Computed values

## AgBrCl (P2<sub>1</sub>/m)
GFN1-xTB (tight binding) results
remark: doubtful: it relaxed to a cell whose proportions differ from the given one's by over 8%
electronic density of states near the Fermi level (within about 0.2 eV): 0.777 states/eV per atom
VRH shear modulus G: 8.37 GPa
E<sub>Hill</sub>: 22.79 GPa
VRH Poisson's ratio: 0.361

## ZnPtSc (I4mm)
DFT (r2SCAN) results
calculated electronic band gap: 0.00 eV

## Al<sub>5</sub>Mo (R-3c)
EAM (force field) results
average volume per atom: 17.0 Å3/atom
measured: volume = 15.47 Å³/atom (diffraction)

## Al<sub>2</sub>InScN<sub>4</sub> (P-4m2), at 7.5 GPa
hybrid DFT (HSE06) results
average volume per atom: 12.0 Å3/atom

## V<sub>2</sub>SSe<sub>2</sub>Te (P3m1)
r2SCAN+D3(BJ) results
average volume per atom: 21.2 Å3/atom

## L10 titanium aluminide
hybrid DFT (HSE06) results
calculated electronic band gap: 0.00 eV
measured: TiAl (phase not stated): band gap = 0 eV (metallic, no gap)

## V<sub>3</sub>TaC<sub>4</sub> (Pm-3m)
hybrid DFT (HSE06) results
bulk modulus B<sub>0</sub>: 340 GPa

## monoclinic barium bismuthate (C2/m)
SevenNet-0 (machine-learned potential) results
average volume per atom: 17.2 Å3/atom
measured: volume = 16.42 Å³/atom (diffraction)

## Ru<sub>3</sub>TaSc<sub>2</sub>Si<sub>3</sub> (Amm2)
DFT (PBEsol) results
remark: without LO-TO splitting
ω<sub>max</sub>(Γ): 427 cm^-1

## KSnFI2 (P21/m), +1.5% biaxial strain in the (001) plane
HSE06+D3(BJ) results
calculated lowest direct band-gap energy E<sub>dir</sub>: 3.137 eV
strain energy E<sub>s</sub>: 1.266 meV per atom
avg. in-plane stress (+ = tension): 0.434 GPa

## rock-salt strontium sulfide, +0.8% uniaxial strain along [111]
PBEsol on HSE06 bands with spin–orbit coupling results
direction-averaged μ<sub>e</sub> at 300 K: 51.27 cm2/V·s
electron mobility parallel to the applied stress at 300 K: 51.26 cm2/V·s
mean electron mobility transverse to the applied stress at 300 K: 51.27 cm2/V·s

## Pd<sub>2</sub>In<sub>4</sub>MgSr (Immm)
DFT (PBEsol) results
average volume per atom: 22.5 Å3/atom

## BeMgSe<sub>2</sub> (Cm)
DFT (r2SCAN) results
reciprocal of the direction-averaged inverse hole effective mass: 0.518 mₑ

## ScSrNaF<sub>6</sub> (P312)
hybrid DFT (HSE06) results
E<sub>f</sub>: -3.87 eV per atom

## CuNiTe (F-43m), at 15 GPa
LDA+SOC results
electronic density of states near the Fermi level (within about 0.2 eV): 0.445 states/eV per atom
average v<sub>F</sub>: 6.698 10⁵ m/s

## Ni<sub>2</sub>Nb (Cmcm), +1.6% biaxial strain in the (001) plane
DFT (r2SCAN) results
a-axis lattice constant: 7.928 Å
cell parameter along the b axis: 4.563 Å
c-axis lattice parameter: 4.371 Å
crystal density: 8.833 g/cc
avg. NN distance r<sub>NN</sub>: 2.542 Å
shortest Ni–neighbor distance in the first coordination shell: 2.542 Å

## Cu<sub>2</sub>ThK<sub>2</sub>S<sub>4</sub> (C2/m), +1% biaxial strain in the (100) plane
DFT (r2SCAN) results
remark: without LO-TO splitting
ω<sub>max</sub>(Γ): 310 cm^-1

## Pb<sub>2</sub>ZrCGe<sub>2</sub> (I-4m2)
DFT (r2SCAN) results
average volume per atom: 23.6 Å3/atom

## Zr<sub>3</sub>HfSe<sub>6</sub>Te<sub>2</sub> (P3m1)
DFT-LDA results
remark: doubtful: it includes the strain energy of another functional's geometry
E<sub>f</sub>: -1.25 eV per atom

## wurtzite CdSe (P63mc), +2% uniaxial strain along [1-100]
bond-order (force field) results
strain energy E<sub>s</sub>: 1.837 meV per atom
applied uniaxial stress (σ > 0 for tension): 1.122 GPa

## TaVMg<sub>2</sub>N<sub>4</sub> (P2/m), on the lattice of Mg2TiTaN4
PBEsol+DMFT results
calculated electronic band gap: 0.00 eV

## Al<sub>2</sub>La<sub>2</sub>Te (R-3m)
DFT-LDA results
average volume per atom: 27.2 Å3/atom

## AlAg<sub>4</sub> (Immm), at 5 GPa
hybrid DFT (HSE06) results
electronic density of states near the Fermi level (within about 0.2 eV): 0.204 states/eV per atom

## Ag2CdI4 (I-42m)
DFT-LDA results
calculated electronic band gap: 1.55 eV